Computed values

With r²SCAN+rVV10, we obtain for BaCoPuSe₃ in #63 a 5p-projected electron count per Ba site in the occupied bands of 6.0, a barycentre of the filled part of the Ba 5p band referenced to the Fermi energy of -13.81 eV, a 3d-projected electron count per Co site in the occupied bands of 7.7, a barycentre of the filled part of the Co 3d band referenced to the Fermi energy of -2.10 eV, a 6d-projected electron count per Pu site in the occupied bands of 2.3 and a 5f-projected electron count per Pu site in the occupied bands of 5.4.

When Cs3Mn4O36P12 (C2/m) is measured, the volume is 14.48 Å³/atom (diffraction). With r²SCAN+U, we obtain for Cs₃Mn₄O₃₆P₁₂ in #8 a V/N of 14.8 Å^3/atom.